Calculated properties

Formula & Symmetry & observed & Method & Volume [A^3/atom] \\
\hline
C15 Laves phase TaV2 & - & volume = 15.29 Å³/atom (diffraction) & PBEsol & 14.6 \\
tetragonal Pa2O3N & #115 & - & r2SCAN & 13.3 \\